Pb7V4O8F18 (P21/c): calculated and measured properties

Volume: calculated: DFT (r2SCAN) 13.89 Å³/atom | expt.: 13.87 Å³/atom (100 K, diffraction)